According to PBEsol, Au5Ba [P6/mmm, #191] (remark: doubtful) has a density of states N(E) averaged over approximately E_F ± 0.2 eV of 0.489 states/eV per atom.
At the PBEsol level, ordered Hf0.5Zr0.5NbSi2 [Pmmm, #47] (at 10 GPa) shows a volume of 15 Å³/atom.
According to PET-OMat-S (machine-learned potential), W3MoO12 [I4mm] has a lowest ω_opt(Γ) (< 0 if imaginary) of -142.4 cm^-1.
According to PBEsol, CaF2-type cobalt disilicide (at 6 GPa) has a density of states N(E) averaged over approximately E_F ± 0.2 eV of 0.328 states/eV per atom and a Fermi velocity averaged over the Fermi surface of 7.720 10⁵ m/s.
At the PBEsol level, In2TeS [Cm] shows a directional harmonic mean hole mass ⟨1/m_h*⟩⁻¹ of 0.831 m₀.
At the r2SCAN level, NaTl2MnF6 [I4/mmm] shows a theoretical k-mesh bandgap (can be wider than the actual bandgap, values under 0.1 eV given as 0) of 0.98 eV.
At the r2SCAN level, In3P2As [P-3m1, #164] shows a lattice parameter along the a axis of 3.922 Å, a lattice parameter c of 9.683 Å, a mass per unit volume of 6.197 g cm⁻³ and a mean nearest-neighbor separation of 2.758 Å.
According to SevenNet-0 (machine-learned potential), ordered Hf0.5Zr0.5ReSi [Pm, #6] has a formation energy per atom of -0.8 eV/atom.
According to WC, AlGa2P2As [P3m1, #156] has a theoretical direct band gap of 1.066 eV.
At the PBE+U level, Mn2Cs2Sb2O7 [Imm2, #44] shows a formation energy per atom of -1.8 eV/atom.
At the PBEsol level, a sheet of tungsten disulfide (+0.5% uniaxial strain in its plane, at right angles to a shortest lattice vector) shows a lowest ω_opt(Γ) (< 0 if imaginary) of 294.4 cm^-1.
In experiments on GeTe (R3m), the highest zone-centre phonon is 122 cm⁻¹ (rhombohedral, A1 mode, Raman). According to RPBE, rhombohedral germanium telluride (remark: without LO-TO splitting) has a highest-frequency Γ mode without LO–TO splitting of 151 cm^-1.
According to PBEsol, a sheet of lead(II) sulfide has a lowest ω_opt(Γ) (< 0 if imaginary) of 37.02 cm^-1.
According to vdW-DF-cx, AgNaH2O2 [Pma2, #28] (+2.4% biaxial strain in the (010) plane, other dimensions held) has a m_e* of 0.67 m₀.
According to r2SCAN, FeMn2Bi3O9 [C2/m, #12] has a total magnetic moment per atom of 0.9 μB per atom.
According to CHGNet 0.3.0 (machine-learned potential), a sheet of tantalum ditelluride (remark: without LO-TO splitting) has a highest-frequency Γ mode without LO–TO splitting of 143 cm^-1.
At the PBEsol level, ordered K0.4Na0.6F [I4/mmm, #139] shows a mass per unit volume of 2.632 g cm⁻³, a mean nearest-neighbor separation of 2.324 Å, a lattice parameter along the a axis of 3.541 Å, a lattice parameter c of 24.38 Å and an average nearest-neighbor distance at the 6-coordinate F site of 2.482 Å.
According to rVV10, pilsenite (Bi4Te3) has a formation energy per atom of -0.2 eV/atom.
At the PBEsol level, Sc4AlN5 [R-3m] (remark: without LO-TO splitting) shows a highest-frequency Γ mode without LO–TO splitting of 689 cm^-1.
At the MACE-MPA-0 (machine-learned potential) level, WPN3 [Amm2, #38] (remark: without LO-TO splitting) shows a highest-frequency Γ mode without LO–TO splitting of 985 cm^-1.
Experimentally, unstrained ZnTe (zinc blende, F-43m) has a highest zone-centre phonon of 177 cm⁻¹ (single crystal, 300 K, off-resonance Raman). At the PBE level, ZnTe [F-43m] (+1.5% biaxial strain in the (001) plane, other dimensions held) (remark: without LO-TO splitting) shows a highest-frequency Γ mode without LO–TO splitting of 161 cm^-1.
At the PBE level, PtNiCo2 [I4/mmm, #139] shows a density of states N(E) averaged over approximately E_F ± 0.2 eV of 1.122 states/eV per atom, a Fermi velocity averaged over the Fermi surface of 3.057 10⁵ m/s, a spin polarization around the Fermi energy of -72.34 % and a maximum spin magnetic moment on a single atom of 1.896 μB.
At the PBEsol level, ordered Zr0.75Ti0.25N [Pm-3m, #221] shows a density of states N(E) averaged over approximately E_F ± 0.2 eV of 0.385 states/eV per atom.
According to GW (G0W0@PBE), AlGa2ScO6 [R3, #146] has a theoretical direct band gap of 6.144 eV.